First-principles data

SevenNet-l3i5 (machine-learned potential) run on W2TaN3 in P-6m2 finished: lowest optical phonon at the zone centre (negative if imaginary) = 68.86 cm⁻¹
HSE06@PBE run on BiSbNb2Cl16 in C2, +3% uniaxial strain along [010] finished: computed band gap = 2.74 eV
r2SCAN run on KLaRu2O6 in I-42m, +0.75% biaxial strain in the (001) plane finished: volume = 12.3 Å³/atom
PBEsol run on Na2HfMoO6 in R3, +1.5% uniaxial strain along [1-100] finished: energy relative to the unstrained cell = 0.607 meV/atom, uniaxial stress, positive in tension = 2.392 GPa
LAK run on Sn5Bi3 in R3m finished: density of states within about 0.2 eV of the Fermi level = 0.440 states/eV per atom
PBEsol run on Nb2CN in P4/mmm, +1% biaxial strain in the (001) plane finished: volume = 10.9 Å³/atom
PBEsol run on LaScTa2O8 in Cm, +0.75% uniaxial strain along [001] finished: energy relative to the unstrained cell = 0.224 meV/atom, uniaxial stress, positive in tension = 0.948 GPa
MACE-MPA-0 (machine-learned potential) run on orthorhombic TaNi3 finished: volume = 12.4 Å³/atom; vs observed: volume = 12.34 Å³/atom (diffraction)
PET-OMAD-S (machine-learned potential) run on PbCdSe2 in P3m1 finished: energy of formation = -0.40 eV/atom
PBE run on NiPd in P-3m1, -1% uniaxial strain along [11-20] finished: volume = 13.3 Å³/atom
rSCAN run on ScHf2TaO8 in I-4, +3% biaxial strain in the (001) plane finished: hole mass (harmonic mean over directions) = 1.573 m_e
LDA run on HfW2TiSi4 in Pmm2, at 10 GPa finished: volume = 14.1 Å³/atom